DFT (LDA) predicts that CdHgS$_{4}$Zn$_{2}$ (P3m1, trigonal) ((10-10) in-plane biaxial strain of +2%) has a volume of 21.9 Å³/atom.
DFT (PBEsol) gives CFe$_{4}$OV$_{4}$ (Pmmm, orthorhombic) (remark: doubtful) a net magnetic moment of 0.31 μB/atom.
When unstrained WC (P-6m2) is measured, the band gap is 0 eV (a metal, no gap). LAK gives tungsten carbide (Cmcm, orthorhombic) (in the WB lattice) a calculated band gap of 0.00 eV.
DFT (PBEsol) predicts that O$_{4}$TiW (Cmmm, orthorhombic) ((001) in-plane biaxial strain of +1.5%, no out-of-plane cell relaxation) has a mean distance to the nearest neighbour of 1.996 Å, a shortest distance from Ti to its first shell of neighbours of 1.982 Å and a longest distance from Ti to its first shell of neighbours of 2.032 Å.
DFT (PBEsol) predicts that ordered W$_{0.5}$Mo$_{0.5}$O$_{3}$ (Imma, orthorhombic) (P = 4.5 GPa) has a volume of 13.6 Å³/atom.
DFT (LDA) gives ordered W$_{0.5}$Mo$_{0.5}$Te$_{2}$ (P-6m2, hexagonal) ((0001) in-plane biaxial strain of +1.6%) a calculated smallest direct gap of 0.884 eV.
DFT (PBE) predicts that zinc silicate phase II (+2.4% strain applied along the [001] axis) has a mean electron effective mass of 0.32 m_e.
rigid-ion Morse (force field) predicts that GeSi3O8 (C2) (-2.4% uniaxial strain along [100]) has a volume of 14.1 Å³/atom.
PBE+D3(BJ) predicts that Br$_{2}$CuLi (P-4m2, tetragonal) ((001) in-plane biaxial strain of +0.75%) has a lowest optical phonon at the zone centre (negative if imaginary) of 74.01 cm⁻¹, a mean electronic relative permittivity of 4.093 and a long-wavelength refractive index (mean over directions) of 2.023.
Experimentally, unstrained Ba2InSbSe5 (Cmc21) has a band gap of 1.92 eV (powder). TPSS gives Ba$_{2}$InSbSe$_{5}$ (Cmc2$_{1}$, orthorhombic) (+2.25% strain applied along the [001] axis) a calculated band gap of 0.96 eV.
PBEsol+D3(BJ) predicts that a freestanding sheet of GaInSSe (uniaxial ε = +2% along the shortest lattice translation) has a mean electron effective mass of 0.20 m_e.
PET-OMat-S (machine-learned potential) gives Se$_{2}$Sn$_{3}$Te (I4/mmm, tetragonal) (in the Pb$_{3}$Se$_{2}$Te lattice) a lowest optical phonon at the zone centre (negative if imaginary) of -73.59 cm⁻¹.